{"formula": "LaCuOTe", "sg": "P4/nmm, No. 129", "xc": "HSE06", "theoretical E_g^dir [eV]": 2.21, "experiment": "band gap = 2.4 eV (powder, optical measurement)"}
{"formula": "ZrAuIn", "sg": "F-43m, No. 216", "xc": "HSE06", "theoretical VBM–CBM gap [eV]": 0.7}
{"formula": "NaLi2Sb", "sg": "R3m", "xc": "r2SCAN", "magnetization M [μB/atom]": 0.0}
{"formula": "NaAu(SO4)2", "sg": "P2_1/c, No. 14", "xc": "r2SCAN", "formation energy from the elements [eV atom⁻¹]": -1.3}
{"formula": "delafossite PdRhO2", "xc": "r2SCAN", "r2SCAN resistivity of a square wire of width 8 nm at 300 K [μΩ cm]": 15.6}
{"formula": "BeTe", "sg": "P6_3mc, No. 186", "case": "(11-21)-oriented surface", "xc": "r2SCAN", "remark": "may be polar", "surface energy σ [J m-2]": 0.6}
{"formula": "LuOBr", "sg": "P4/nmm", "xc": "r2SCAN+rVV10", "volume [Å³/atom]": 19, "experiment": "volume = 19.73 Å³/atom (293 K, diffraction)"}
{"formula": "LaMgPd2", "sg": "Fm-3m, No. 225", "xc": "r2SCAN+rVV10", "formation energy from the elements [eV atom⁻¹]": -0.6}